{"compound": "BiAuCa4O", "space_group": "#107", "method": "r2SCAN+rVV10", "ωp [eV]": 2.21, "root mean square (RMS) electron velocity on the Fermi surface [×10⁵ m/s]": 4.52, "product of resistivity and mean free path [×10⁻¹⁶ Ω m²]": 47.8, "smallest principal plasma frequency [eV]": 2.12, "ωp,max [eV]": 2.26, "ρλ product along the best axis [×10⁻¹⁶ Ω m²]": 43.7}
{"compound": "ordered Mg0.5Zn0.5Se", "space_group": "#26", "method": "r2SCAN+rVV10", "band gap pressure coefficient [meV/GPa]": 68.2, "calculated V(dE_g/dV) [eV]": -3.97, "calculated volume deformation potential of the minimum direct band gap [eV]": -3.97, "hydrostatic bulk modulus [GPa]": 58.2}
{"compound": "SrP", "space_group": "#189", "method": "r2SCAN+rVV10", "⟨V_Bader⟩(Sr) [Å3]": 20.5, "⟨V_Bader⟩(P) [Å3]": 35.7}
{"compound": "HgRbSbSe3", "space_group": "#14", "method": "r2SCAN+rVV10", "calculated band gap [eV]": 1.3, "experimental value": "band gap 1.7 eV (powder, diffuse reflectance)"}
{"compound": "CrZn2SbO6", "space_group": "#11", "method": "r2SCAN+U", "dNN(Sb–O) [Å]": 1.95, "dNN(Zn–O) [Å]": 1.97, "dNN(Cr–O) [Å]": 1.99}
{"compound": "CaPtGa3", "space_group": "Cmcm", "method": "r2SCAN", "ρλ product along the least favorable axis [×10⁻¹⁶ Ω m²]": 24.4}
{"compound": "AuCo2Te4", "space_group": "#227", "method": "r2SCAN", "5p orbital population per Te atom (occupied states)": 4.2, "centroid of the occupied Te 5p PDOS (EF = 0) [eV]": -3.62}
{"compound": "ScRuPdZn", "space_group": "Pmmm", "method": "r2SCAN", "ρλ product along the least favorable axis [×10⁻¹⁶ Ω m²]": 20.9}
{"compound": "Ga3ZnAu4Ca2", "space_group": "#115", "method": "r2SCAN", "ε2 at 0.5 eV excluding the intraband (Drude) term": 108, "ε2 at 0.75 eV excluding the intraband (Drude) term": 52, "ε2 at 1 eV excluding the intraband (Drude) term": 31, "ε2 at 1.25 eV excluding the intraband (Drude) term": 20, "ε2 at 1.5 eV excluding the intraband (Drude) term": 16, "ε2 at 2 eV excluding the intraband (Drude) term": 16}
{"compound": "AlCuBaP2", "space_group": "#67", "method": "HSE06", "calculated band gap [eV]": 0.9}
{"compound": "Pt2IrNi9", "space_group": "#123", "method": "r2SCAN", "magnetic moment at the Ir site [μ_B]": 0.86, "magnetic moment at the Pt site [μ_B]": 0.34}
{"compound": "In5Ni4La2", "space_group": "#69", "method": "r2SCAN", "⟨V_Bader⟩(La) [Å3]": 24.1, "⟨V_Bader⟩(Ni) [Å3]": 17.2, "⟨V_Bader⟩(In) [Å3]": 23.2}